Computed values

Formula  Symmetry  System  lab value  Theory  Remark  Result
HfCuSn  P6$_3$mc  -  -  PBEsol + spin-orbit coupling  -  electron phonon coupling lambda 0.27; three lowest branches share of lambda 31 %; superconducting temperature 0.00 K; superconducting temperature anisotropic 0.00 K; Sommerfeld coefficient with phonon enhancement 3.0 mJ/(K² mol of formula units); states of both spins at Fermi level 0.34 per eV per atom
PrRh3B2  P6/mmm  -  -  r2SCAN  -  highest phonon energy 77 meV
KBPO$_4$F  Cc  at 600 K  -  r2SCAN  -  median speed (heat carriers along the best direction) 2.3 km/s; median lifetime (heat carriers along the best direction) 0.56 ps
Sr4SiP4  P42/nmc  at 300 K  -  r2SCAN+rVV10  -  lattice thermal conductivity (a) 4.2 W/(m K); lattice thermal conductivity (b) 4.2 W/(m K); lattice thermal conductivity (c) 4.3 W/(m K)
C15 TiCr$_2$  -  -  -  r2SCAN  -  phonon energy below which half of the resistivity at 77 K lies 26 meV
MnAsO$_4$  P2$_1$/c  -  -  r2SCAN+U and HSE06  -  strongest infrared line 739 cm-1; strongest infrared line's intensity 974 km/mol; total infrared intensity 4824 km/mol; highest polar longitudinal frequency 963 cm-1
NaH$_3$Se$_2$O$_6$  P2$_1$/c  -  -  r2SCAN  has imaginary modes; without LO-TO splitting  highest zone-center phonon 2759 cm-1
TeO2  Ima2  -  TeO2 (P43212): formation enthalpy = -322.7 kJ/mol (298.15 K)  r2SCAN  -  formation energy -1.02 eV/atom
SrCa3Se4  Cmmm  -  -  r2SCAN and r2SCAN+rVV10  -  highest polar longitudinal frequency 262 cm-1
SrNb$_8$O$_{14}$  Pbam  -  -  r2SCAN  -  rms displacement at 298 K (O, a) 0.074 Å; rms displacement at 298 K (O, b) 0.071 Å; rms displacement at 298 K (O, c) 0.076 Å
CrTeS4  P2/m  -  -  r2SCAN+rVV10  -  rms displacement at 298 K (Cr, a) 0.073 Å; rms displacement at 298 K (Cr, b) 0.073 Å; rms displacement at 298 K (Cr, c) 0.101 Å; rms displacement at 298 K (Te, a) 0.082 Å; rms displacement at 298 K (Te, b) 0.075 Å; rms displacement at 298 K (Te, c) 0.116 Å
Hg2P3Cl  C2/c  -  -  HSE06 + spin-orbit coupling  -  undoped Seebeck coefficient with scattering by density of states (900 K) -672 μV/K